Computed values

cubic Au6SbAsO8 (No. 195) / DFT (r2SCAN) / calculated energy band gap: 0.0 eV
rhombohedral BiSb3Se3Te3 (No. 160), +1.6% axial strain along [100] at fixed cross-section / B3LYP / calculated energy band gap: 0.9 eV
CaCl2-type CaBr2 (Pnnm), -1% uniaxial strain along [010] / HSE06@PBE / calculated energy band gap: 6.0 eV
trigonal ordered CdSe0.5Te0.5 (No. 156), +3% biaxial (0001) strain at constant perpendicular cell length / hybrid DFT (HSE06) / calculated energy band gap: 0.8 eV
trigonal GeSi5C6 (No. 156), under uniaxial strain of +3% in the [11-20] direction / HSE06@PBE / calculated energy band gap: 2.2 eV
ScInAlGaN4 (Imma), -0.8% biaxial strain in the (010) plane / LDA (VWN) (remark: doubtful: the k-points may have missed a band edge, or a crossing of bands) / calculated energy band gap: 2.0 eV
argutite (GeO2) / LDA (VWN) / calculated energy band gap: 1.3 eV; vs experimental value: optical gap 5.35 eV (rutile, direct-allowed transition)
rhombohedral Cd2Hg6SeSTe6 (No. 160) / DFT (LDA) / calculated energy band gap: 0.0 eV
PbSnO2 (P4/nmm), +1.6% biaxial strain in the (001) plane / HSE06@PBE / calculated energy band gap: 1.5 eV
tetragonal AsF5 (No. 87) / HSE06@PBE / calculated energy band gap: 6.0 eV
SnReTeO8 (P3m1) / DFT (PBE) / calculated energy band gap: 0.0 eV
TiSiC2 (P3m1), +1.2% biaxial strain in the (0001) plane / hybrid DFT (HSE06) / calculated energy band gap: 1.7 eV
Hf2TiN3 (C2/m) / DFT (PBEsol) / calculated energy band gap: 0.0 eV
Ga3AlO6 (Cm), -3% biaxial strain in the (001) plane / DFT (PBE) / calculated energy band gap: 2.9 eV; vs experimental value: Al0.5Ga1.5O3 (alloy, monoclinic beta, C2/m): band gap 5.15 eV (film, XPS energy loss onset)
cubic GeTe (No. 225), keeping the MnTe lattice / hybrid DFT (HSE06) / calculated energy band gap: 0.0 eV; vs experimental value: unstrained GeTe (amorphous): optical gap 0.7 eV (amorphous)
A-type Lu2O3 / GW (G0W0@PBE) (remark: doubtful) / calculated energy band gap: 4.3 eV; vs experimental value: Lu2O3 (cubic, Ia-3): band gap 5.8 eV
monoclinic GaAl2PAs2 (No. 8), (001) plane strained biaxially by -0.75% / DFT (PBE) / calculated energy band gap: 1.4 eV
CoNi2Si6 (Immm), -1% uniaxial strain along [100] / DFT (PBEsol) / calculated energy band gap: 0.0 eV
trigonal CaZn2P2 (No. 164) / PBE0 / calculated energy band gap: 2.2 eV
monoclinic NbMoO4 (No. 12), +2.4% biaxial (010) strain at constant perpendicular cell length / DFT (r2SCAN) / calculated energy band gap: 0.0 eV
trigonal Mn2Sb2Te5 (No. 164), ↑↓↑↓ spin stacking of (10-11) planes / DFT (r2SCAN) / calculated energy band gap: 0.3 eV
tetragonal ZrO2 / PBE0 / calculated energy band gap: 6.5 eV; vs experimental value: band gap 5.8 eV (tetragonal)
PbTiBr6, atomically thin sheet / DFT (LDA) / calculated energy band gap: 1.4 eV
CaCl2 (Fm-3m), +3% biaxial strain in the (001) plane / HSE06+D3(BJ) / calculated energy band gap: 6.1 eV; vs experimental value: unstrained CaCl2 (Pnnm): band gap 10.5 eV (single crystal, XPS and quantum yield)
monoclinic Zn2SiGeP4 (No. 7) / B3LYP / calculated energy band gap: 2.4 eV
hieratite (K2SiF6) / GW (G0W0@PBE) / calculated energy band gap: 11.8 eV; vs experimental value: optical gap 9.6 eV (powder, 7.3 K, exciton peak in synchrotron VUV luminescence excitation spectrum)
half-Heusler TaFeSb (F-43m) / PBE0 / calculated energy band gap: 2.3 eV; vs experimental value: band gap 0.53 eV (room-temperature FTIR reflectance)
monoclinic Cd2ZnSSe2 (No. 8) / HSE06@PBE / calculated energy band gap: 1.6 eV
orthorhombic RuCo5 (No. 38), (100) plane strained biaxially by +1.5% / DFT (PBEsol) / calculated energy band gap: 0.0 eV
hexagonal GeC (No. 194) / DFT (LDA) / calculated energy band gap: 1.0 eV
cubic MgTlH3 (No. 221), +3% biaxial (110) strain at constant perpendicular cell length / HSE06@PBE / calculated energy band gap: 1.5 eV
SiPCl (P1), -1.6% uniaxial strain along [001] / PBEsol+D3 / calculated energy band gap: 0.7 eV